When trigonal Ga3Al3P4N2 (P3m1) (ε_biax = -2.4% in the (11-20) plane) is calculated with r²SCAN, the volume is 16.4 Å³/atom.
When CoCu3Al3 (R3m) is calculated with r²SCAN, the volume is 12.7 Å³/atom.
When orthorhombic Y6Au4AlGa (Pmmm) is calculated with PET-OMat-S (machine-learned potential), the volume is 23.3 Å³/atom.
When cubic CsSrH3 (Pm-3m) (-1% [001] uniaxial strain) is calculated with PET-OMat-S (machine-learned potential), the volume is 23.2 Å³/atom.
When tetragonal Ir4Ag3 (I4/mmm) is calculated with r²SCAN, the volume is 15.5 Å³/atom.
When cubic cobalt monogermanide (ε_biax = -0.75% in the (111) plane) is calculated with PBEsol, the volume is 11.9 Å³/atom.
We ran SevenNet-l3i5 (machine-learned potential) on orthorhombic TaNbSbO7F (Amm2) and found that its volume is 12.4 Å³/atom.
In experiments on CuScO2 (R-3m), the volume is 12.75 Å³/atom (diffraction). We ran PBEsol+U on rhombohedral copper scandium oxide and found that its volume is 12.7 Å³/atom.
We ran HSE06 on orthorhombic MgSc2O4 (Cmce) and found that its volume is 11.5 Å³/atom.
We ran PBEsol on tetragonal Ag5Cu (P4/mmm) and found that its volume is 15.8 Å³/atom.
We ran PET-OMat-S (machine-learned potential) on rhombohedral InB3Al4N8 (R3m) and found that its volume is 9.5 Å³/atom.
We ran r²SCAN on monoclinic LiAgIn2Se4 (C2) and found that its volume is 27.2 Å³/atom.
We ran PBEsol on NbW3Mo (Fmm2) (at 2 GPa) and found that its volume is 15.8 Å³/atom.
We ran r²SCAN on monoclinic BaPbHgO2Cl2 (Cm) and found that its volume is 23.6 Å³/atom.
When La2Pd4P3 (I-4m2) is calculated with vdW-DF3-opt2, the volume is 18.8 Å³/atom.
We ran PBEsol on tetragonal Pb4SSe2Te (I-4m2) and found that its volume is 29.1 Å³/atom.
We ran r²SCAN on rhombohedral NiAu2Sn4 (R-3m) and found that its volume is 22.0 Å³/atom.
When trigonal AgAuCu3In (P3m1) is calculated with r²SCAN, the volume is 15.0 Å³/atom.
We ran PBEsol on tetragonal Ag2SrSnSe4 (I-42m) and found that its volume is 26.0 Å³/atom.
When tetragonal lithium thioantimonate (Li3SbS4) (I4/mmm) is calculated with PBEsol, the volume is 17.2 Å³/atom.
When tetragonal MgPb4SSe4 (I4/m) is calculated with PET-OMAD-S (machine-learned potential), the volume is 26.4 Å³/atom.
When rhombohedral Ti3Si4C7 (R3m) is calculated with PBEsol, the volume is 11.4 Å³/atom.
We ran r²SCAN on tetragonal ordered SrMg0.25Zn0.75 (P4/mmm) and found that its volume is 31.0 Å³/atom.
We ran PBEsol on CoNi4Cu2 (C2/m) and found that its volume is 10.6 Å³/atom.